At the GGA-PBE level, Ge2Pd3PtSi2Zr4 in Pm shows a volume of 17 Å³ per atom. At the HSE level, ordered Sn0.2Si0.8C in R3m shows a computed bandgap energy of 1.7 eV. Experiment gives CoPt (P4/mmm) a volume of 13.34 Å³/atom (diffraction). At the MEAM (force field) level, L10 CoPt shows a volume of 14 Å³ per atom. According to GGA-PBEsol, the point defect Ag_{Cd} in ordered Cd0.5Mg0.5S in P3m1 (1 out of 9) (remark: doubtful: the moment doesn't fit the electron count, so bands are partly filled on this k-mesh) has a total spin moment per cell of 0.777 μB and a highest spin moment of any atom of 0.144 μB.